Compound, Space group, Case, Method, Remark, Result, expt.
ScInN2, R-3m, -, revPBE, -, directionally averaged hole effective mass (harmonic mean) 0.426 m0, -
NaInO2, R-3m, "+1% uniaxial strain along [0001], other dimensions held", mBJ, doubtful, directionally averaged hole effective mass (harmonic mean) 1.860 m0, -
YGaN2, #115, (110)-plane biaxial strain: -0.75%, DFT-PBE, -, electron band mass 0.22 m0, -
brucite MgH2O2, P-3m1, +1% uniaxial strain along [11-20], PBE+D3(BJ), -, atomic volume 7.9 A^3/atom, unstrained MgH2O2 (P-3m1): volume 8.15 Å³/atom (diffraction)
NiAs-type scandium monotelluride, -, -1.2% [0001] uniaxial strain, DFT-PBE, -, atomic volume 25.7 A^3/atom, -
KLaTe2, #166, -, HSE06@PBE, -, calculated smallest valence-to-conduction band gap at the same k-point 2.824 eV, -
GaBNP, #156, (0001)-plane biaxial strain: +2.4%, GW (G0W0 from PBE), -, calculated energy band gap 1.37 eV, -
wurtzite magnesium sulfide, #186, -, DFT-PBEsol, -, atomic volume 22.5 A^3/atom, MgS (Fm-3m): volume 17.61 Å³/atom (diffraction)